Calculated properties

Within LDA, the (010) titanium monosilicide surface (space group Cmmm) (6.2 Å thick film) is found to have a mean density of states in a window of roughly ±0.2 eV centred on E<sub>F</sub> of 0.753 states/eV per atom.
Within PBE+D3(BJ), a two-dimensional (2D) nanosheet of W<sub>2</sub>MoS<sub>3</sub>Se<sub>3</sub> (space group Cm) (1L) (remark: doubtful) is found to have an ionization energy of 5.54 eV.
A sheet of WSTe (space group R3m) (2 layers) was studied in r2SCAN (remark: doubtful), where its ionization energy equals 5.88 eV.
As measured, undoped Si3N4 (P31c) has an optical gap of 5.6 eV (powder, diffuse reflectance edge). S substituting for N (site 4 of 4) in α-Si3N4 (space group P31c) (1 in 16) was studied in HSE06, where its theoretical widest gap in the density of states around E<sub>F</sub> equals 5.170 eV and its theoretical highest occupied to lowest unoccupied eigenvalue gap equals 0.000 eV.
A neutral Al-on-Sn antisite in AlSnN2H (space group P-6m2) (30-atom cell, from the pure elements) was studied in rSCAN (remark: doubtful: it includes the strain energy of another functional's geometry), where its defect formation energy equals -0.80 eV.
Measurements on In2O3 (Ia-3) find an ionisation energy of 8.15 eV. the (100) indium sesquioxide surface (space group C2/m) (11.6 Å thick film) was studied in HSE06@PBE, where its ionization energy equals 7.44 eV.
TiZrCN (space group P4mm) was studied in SevenNet-0 (machine-learned potential), where its formation energy per atom equals -1.29 eV atom⁻¹.
Within MACE-MPA-0 (machine-learned potential), Cs<sub>3</sub>KAg<sub>4</sub>O<sub>4</sub> (space group Imm2) is found to have an average volume per atom of 27.1 A^3/atom.
Within PBEsol, a (010) slab of lautite (CuAsS) (space group Pnma) (7.5 Å thick film) is found to have a mean density of states in a window of roughly ±0.2 eV centred on E<sub>F</sub> of 0.297 states/eV per atom.
A substitutional Cr impurity at the Ni site (site 3 of 3) in Rb<sub>4</sub>Pd<sub>3</sub>Ni<sub>3</sub>S<sub>8</sub> (space group C2) (substitution level 1/6) was studied in MACE-MPA-0 (machine-learned potential), where its substitutional energy equals -0.21 eV.
A neutral vacant Ga site (site 2 of 4) in Ga<sub>4</sub>N<sub>3</sub>P (space group P3m1) (32-atom simulation cell) was studied in PBE, where its maximum host-atom displacement Δr<sub>max</sub> equals 0.463 angstrom.
Within LDA, the (010) ordered Cd<sub>0.5</sub>Zn<sub>0.5</sub>O surface (space group Cm) (8.5 Å thick film) (remark: doubtful: it includes the strain energy of another functional's geometry) is found to have a surface energy σ of 1.17 J m-2.
Within PBE+D3, the (11-20) surface of GaAl4P2Sb3 (space group R3m) (4.2 Å film) (remark: doubtful: it includes the strain energy of another functional's geometry) is found to have a surface energy σ of 0.61 J m-2.
Within PBE, a substitutional S impurity at the Cl site in a sheet of zirconium(I) chloride (x_S = 25%) (remark: doubtful) is found to have a mean density of states in a window of roughly ±0.4 eV centred on E<sub>F</sub> of 0.374 states/eV per atom.
Within PBE, HfZrTi<sub>2</sub>N<sub>4</sub> (space group P2/m) is found to have a unit-cell parameter a of 5.383 angstrom, a length of lattice vector b of 3.136 angstrom and a lattice constant c of 5.431 angstrom.
VCo4Ni3Si4 (space group Pm) was studied in PW91, where its mean density of states in a window of roughly ±0.4 eV centred on E<sub>F</sub> equals 0.819 states/eV per atom.